According to optB86b-vdW, BaSnN (P42/mmc) has a near-Fermi-level density of states (DOS, window half-width ≈ 0.2 eV) of 0.551 states/eV per atom. According to r2SCAN, tetragonal LaNbSe4 (lanthanum niobium selenide) (I41/a) has a density of 5.271 g cm⁻³, a mean nearest-neighbor separation of 2.529 Å, a length of lattice vector a of 6.734 Å, a c-axis lattice parameter of 15.22 Å and a Se-site bond distance averaged over the first neighbor shell of 2.414 Å. At the PBEsol level, MgHgS2 (R3m) (remark: doubtful) shows an ε_s of 12.5. According to BEEF-vdW, tetragonal BaRuCoAs2 (barium ruthenium cobalt arsenide) (I-4m2) has a volume per atom of 21.0 A^3/atom. At the WC level, anatase-type zirconium dioxide (I41/amd) (at 8 GPa) shows a calculated direct gap E_g,dir of 4.155 eV. Experiment gives ZrO2 (monoclinic, P21/c) at ambient pressure a smallest direct gap of 5.3 eV (electron energy loss spectroscopy). According to MACE-MPA-0+D3(BJ) (machine-learned potential), monoclinic lithium metagermanate (Cc) (remark: without LO-TO splitting) has a highest phonon wavenumber at q = 0 (without LO–TO splitting) of 743 cm-1. At the r2SCAN+D3(BJ) level, monoclinic Br1 I1 In2 S2 (Cm) (remark: doubtful) shows a hole conductivity effective mass (directional harmonic mean) of 0.803 m0. At the r2SCAN level, TaAgAl (I4mm) shows a volume per atom of 16.6 A^3/atom. At the r2SCAN+D3(BJ) level, orthorhombic magnesium metagermanate (Pmma) shows an electron band mass of 0.34 m0. At the HISS+SOC level, trigonal HfW2C3 (hafnium tungsten carbide) (P-3m1) shows a calculated band gap of 0.00 eV. According to r2SCAN+rVV10, monoclinic Hg3 S2 Te1 (C2) has a hole conductivity effective mass (directional harmonic mean) of 1.013 m0. At the optB88-vdW level, trigonal BaCaAg2As2 (barium calcium silver arsenide) (P-3m1) (+2% biaxial strain in the (11-20) plane) (remark: doubtful: differences from other cells or methods may come from unequal k-meshes, smearings or other settings; without LO-TO splitting) shows a highest phonon wavenumber at q = 0 (without LO–TO splitting) of 187 cm-1. At the HSE06 level, tetragonal indium bismuthide (P4/nmm) (+2.4% biaxial strain in the (001) plane) shows a Fermi-surface average of v_F of 7.214 10⁵ m/s and a mean in-plane stress (negative in compression) of 1.512 GPa. According to HISS, tetragonal V2In intermetallic (I4/mmm) has a near-Fermi-level density of states (DOS, window half-width ≈ 0.2 eV) of 0.394 states/eV per atom, a Fermi-surface average of v_F of 6.093 10⁵ m/s, an arithmetic mean of the Voigt and Reuss shear moduli of 102.3 GPa, an isotropic Young's modulus in the Voigt–Reuss–Hill (VRH) scheme of 252.2 GPa, an elastic tensor component C11 of 284.1 GPa and an elastic tensor component C12 of 125.3 GPa. According to PBEsol, rhombohedral TlBiF4 (thallium bismuth fluoride) (R-3m) (remark: without LO-TO splitting) has a highest phonon wavenumber at q = 0 (without LO–TO splitting) of 406 cm-1. According to r2SCAN, GaNbO4 (Cmcm) (on the lattice of LuNbO4) has a softest optical mode frequency at q = 0 (negative if unstable) of -185.2 cm-1, a relative permittivity ε_r (electronic contribution, averaged over directions) of 3.673 and a direction-averaged n(0) of 1.917. According to r2SCAN, chalcopyrite cadmium silicon arsenide (remark: without LO-TO splitting) has a highest phonon wavenumber at q = 0 (without LO–TO splitting) of 385 cm-1. According to r2SCAN+D3(BJ), trigonal Se5 Te1 Zr3 (P31m) has a volume per atom of 26.7 A^3/atom. At the PET-OMat-S (machine-learned potential) level, tetragonal Mg2AgInSe4 (magnesium silver indium selenide) (I-42m) shows an elastic tensor component C44 of 20.43 GPa, a ν_VRH of 0.352, a polycrystalline longitudinal elastic wave velocity v_l of 3.802 km s⁻¹, a transverse sound velocity v_t of the polycrystalline aggregate of 1.815 km s⁻¹ and a θ_D^el of 200.4 K. At the PET-OMat-S (machine-learned potential) level, hexagonal rhodium metal (P63/mmc) (-1% biaxial strain in the (0001) plane) shows a volume per atom of 13.9 A^3/atom. In the lab, unstrained Rh (Fm-3m) shows a volume of 13.75 Å³/atom (diffraction). At the BEEF-vdW level, YPtAu2 (I4/mmm) shows a calculated band gap of 0.00 eV. At the PBEsol level, wolframite-type ScTaO4 (P2/c) (+1.5% biaxial strain in the (010) plane, other dimensions held) shows a softest optical mode frequency at q = 0 (negative if unstable) of 107.6 cm-1. At the BEEF-vdW level, rhombohedral Ga1 In4 P2 Sb3 (R3m) shows a formation energy of -0.12 eV/atom. According to r2SCAN, trigonal Al2 As1 Ga2 Sb3 (P3m1) has a calculated direct gap E_g,dir of 0.390 eV. According to PET-MAD-S 1.6 (machine-learned potential), orthorhombic GaInN2 (gallium indium nitride) (Pmn21) has a volume per atom of 13.3 A^3/atom. According to PBEsol, tetragonal FePt2Ni intermetallic (P4/mmm) (+0.5% biaxial strain in the (001) plane) has a volume per atom of 13.2 A^3/atom. At the r2SCAN level, In4GaAsBi4 (Imm2) (remark: doubtful; metallic, and in good metals electrons carry most of the heat; the lattice part leaves out scattering by electrons, so may be too high) shows a lattice thermal conductivity at 300 K, averaged over x, y and z of 3.369 W/(m K) and an average lattice thermal conductivity of the isotopically pure crystal at 300 K of 3.373 W/(m K). At the PBEsol level, MgCdAg2Sc2Te6 (P1) shows a transverse sound velocity v_t of the polycrystalline aggregate of 1.192 km s⁻¹ and a θ_D^el of 125.5 K. At the optB88-vdW level, orthorhombic Ti2HfSn intermetallic (Cmcm) shows a near-Fermi-level density of states (DOS, window half-width ≈ 0.2 eV) of 0.756 states/eV per atom. According to r2SCAN, rhombohedral LuGaAl2O6 (lutetium gallium aluminum oxide) (R3m) has a density of 6.244 g cm⁻³, a mean nearest-neighbor separation of 1.935 Å, a length of lattice vector a of 3.193 Å, a c-axis lattice parameter of 35.66 Å and an average of the 6 shortest interatomic distances from the Lu site of 2.176 Å. According to PBEsol, black orthorhombic cesium lead triiodide (remark: without LO-TO splitting) has a highest phonon wavenumber at q = 0 (without LO–TO splitting) of 116 cm-1. According to PBEsol, CdZnGeSe4 (I-4) (+2.4% uniaxial strain along [100], other dimensions held) has a strain energy of 2.715 meV atom⁻¹ and a longitudinal stress in uniaxial tension (+) or compression (−) of 1.444 GPa.